Simulation summary

When Cu1 Nd1 P2 Zn1 [P3m1, #156] is calculated with PBE, the V/N is 19 Å3/atom.
We ran r2SCAN on K1 Sb1 Zn1 [P6₃/mmc, #194] and found that its V/N is 31 Å3/atom. Measurements on it find a volume of 31.24 Å³/atom (diffraction).
When B2 ScAl is calculated with r2SCAN, the V/N is 19 Å3/atom.
When Be4 Co1 Li1 [F-43m, #216] (nonmagnetic calculation) is calculated with r2SCAN, the V/N is 9 Å3/atom.
When Mn1 O4 Zn3 [P3m1, #156] is calculated with r2SCAN+U+rVV10, the V/N is 12 Å3/atom.
We ran r2SCAN+rVV10 on Bi1 I1 Mn1 Te2 [R3m, #160] and found that its V/N is 33 Å3/atom.
When Na2 Pd2 Sn1 [P-3m1, #164] is calculated with r2SCAN, the V/N is 22 Å3/atom.
We ran PBE on As1 Fe4 Ga1 Ir2 [P-4m2, #115] and found that its V/N is 13 Å3/atom.